Calculated properties

## MgZn3S4 (space group #6), Pm order with 33% unlike pairs
DFT (PBEsol) results
computed band gap: 2.28 eV
measured: Zn0.75Mg0.25S (alloy, P63mc): band gap 3.95 eV (film, 300 K, optical transmission)

## CrMoN2 (space group #156)
PET-OMat-S (machine-learned potential) results
polycrystalline shear modulus in the Voigt-Reuss-Hill approximation: 196.6 GPa
Hill-averaged Young's modulus: 485.6 GPa
C11: 522.2 GPa
C12: 164.2 GPa
C13: 166.8 GPa
C33: 737.6 GPa